Simulation summary

hcp Cd by HSE -> V/N 22 A^3/atom; vs lab value: volume = 21.59 Å³/atom (diffraction)
BN in P-6m2, +1.5% uniaxial strain along [0001], other dimensions held by HSE -> computed band gap E<sub>g</sub> 5.7 eV; vs lab value: unstrained BN (P-6m2): optical gap = 6.04 eV (deep-UV cryogenic micro-photoluminescence of the exciton)
As<sub>2</sub>BaPd in Cmcm by optPBE-vdW -> ΔE<sub>f</sub> -0.8 eV atom⁻¹
Al<sub>2</sub>BaO<sub>4</sub> in C2, under uniaxial strain of -3.6% in the [001] direction, other dimensions fixed by GGA-PBEsol -> ε(0) 10
Al<sub>4</sub>As<sub>4</sub>HgS in R3m by r2SCAN+D3(BJ) -> computed band gap E<sub>g</sub> 1.7 eV
BaS<sub>4</sub>W in I4<sub>1</sub>/a by GGA-PBEsol -> mean clamped-ion dielectric constant 6.131, n<sub>∞</sub> (orientational average) 2.476
Cl<sub>5</sub>InK<sub>2</sub> in C2 by mBEEF -> directionally averaged hole effective mass (harmonic mean) 4.371 m_e
SSe<sub>7</sub>Zr<sub>4</sub> in Cm by DFT-LDA -> computed minimum vertical band gap 0.386 eV
SnPbGe3Si3 in Pm, -2% biaxial strain in the (001) plane by r²SCAN -> first-shell Pb bond distance (max.) 2.808 Å, (001) out-of-plane strain 1.196 %
Cl<sub>2</sub>Mg<sub>2</sub>S in R-3m by DFT-LDA (remark: doubtful) -> directionally averaged hole effective mass (harmonic mean) 0.653 m_e
Co<sub>2</sub>MoTaTi<sub>2</sub> in Fmm2 by SevenNet-l3i5 (machine-learned potential) -> V/N 15 A^3/atom
BaF<sub>2</sub>Sr in R-3m by GGA-PBEsol -> lowest zone-center optical phonon frequency (negative if imaginary) 72.59 1/cm
CuO<sub>4</sub>Sr<sub>2</sub>Zn in P4/mmm by PBEsol+DMFT (remark: doubtful: the run may have ended in a false, metastable or unconverged electronic or spin state) -> maximum dynamically screened moment of a d shell in the paramagnetic state 0.548 μ_B, maximum instantaneous local moment of a d shell 0.883 μ_B
VPd2Pt in P4/mmm, -0.8% biaxial strain in the (100) plane by HSE (remark: without LO-TO splitting) -> ω<sub>max</sub>(Γ) 220 1/cm
BiIn<sub>2</sub>O<sub>6</sub>Sb in Pmn2<sub>1</sub>, ε_[001] = +2%, uniaxial by HSE -> computed band gap E<sub>g</sub> 3.1 eV
Ga<sub>2</sub>Mg<sub>5</sub>Ti in C222 by SOGGA -> V/N 19 A^3/atom